Task: estimate the r2SCAN+rVV10 result for monoclinic C4H4BrN2NaO3 (C2/c).
Answer: enthalpy of formation -0.76 eV atom⁻¹

Q: What does HSE06 give for ScInSe3 (Cmc21)?
A: The calculated lowest direct bandgap is 1.84 eV and the calculated energy gap including spin-orbit interaction is 1.31 eV.

Q: What does r2SCAN+U give for orthorhombic Fe5Ge3O12 (Fdd2)?
A: The enthalpy of formation is -1.73 eV atom⁻¹.

Task: estimate the HSE06 result for orthorhombic Bi2K8Se (Immm).
Answer: calculated lowest direct bandgap 0.72 eV, calculated energy gap including spin-orbit interaction 0.28 eV and calculated smallest same-k valence-to-conduction gap with SOC 0.36 eV

Q: What does r²SCAN give for AgAu7Ga3 (C2/m)?
A: The real dielectric function ε1(633 nm) is -20 and the ε2 at 633 nm is 17.

Task: estimate the r²SCAN result for rhombohedral AgCu2La (R-3m).
Answer: optical reflectivity R at 450 nm 44 %, optical reflectivity R at 550 nm 54 %, optical reflectivity R at 633 nm 56 % and optical reflectivity R at 650 nm 58 %

Q: What does r²SCAN give for YMnSi2 (Pnma)?
A: The average Y Bader charge is 1.64 e, the average Mn Bader charge is 0.30 e and the average Si Bader charge is -0.97 e.

Q: What does r²SCAN give for monoclinic Pd7Hf3 (C2/m)?
A: The D(EF) with spin-orbit interaction is 0.49 per eV per atom.

Task: estimate the r²SCAN result for orthorhombic AuAg2SbS4 (Pmn21).
Answer: Vzz(Ag) -7.29 ×10²¹ V/m², electric field gradient asymmetry η at the silver nucleus 0.78, Vzz(Sb) -9.43 ×10²¹ V/m², electric field gradient asymmetry η at the antimony nucleus 0.80, size of the Sb NMR quadrupolar coupling CQ 124 MHz and highest Sb NQR frequency 33.9 MHz

Q: What does r²SCAN give for half-Heusler SnCoZr?
A: The optical reflectivity R at 450 nm is 47 %, the optical reflectivity R at 550 nm is 47 %, the optical reflectivity R at 633 nm is 46 % and the optical reflectivity R at 650 nm is 47 %.

Q: What does HSE06 give for NbO2F (Imma)?
A: The calculated band gap is 3.48 eV.
When NbO2F (alloy, Pm-3m) is measured, the band gap is 3.29 eV (UV-vis diffuse reflectance).

Task: estimate the r²SCAN result for monoclinic ZnBiF5 (C2/c).
Answer: Vzz(Bi) 18.2 ×10²¹ V/m², electric field gradient asymmetry η at the bismuth nucleus 0.49, size of the Bi NMR quadrupolar coupling CQ 186 MHz, highest Bi NQR frequency 30.4 MHz, Vzz(Zn) -7.07 ×10²¹ V/m² and electric field gradient asymmetry η at the zinc nucleus 0.20